First-principles data

Within DFT (r2SCAN), LiSrSb in P4/nmm is found to have a hole mass (harmonic mean over directions) of 0.304 m_e. Within hybrid DFT (HSE06), Na2GeCl4 in Cmmm is found to have a volume of 26.1 Å³/atom. HfRu2Ga in Immm was studied in r2SCAN+SOC, where its volume equals 15.1 Å³/atom. As measured, unstrained TaP (I41md) has a band gap of 0 eV (metallic, no gap). TaP in I4_1md ((001) in-plane biaxial strain of +1.6%, no out-of-plane cell relaxation) was studied in vdW-DF2, where its computed band gap equals 0.00 eV.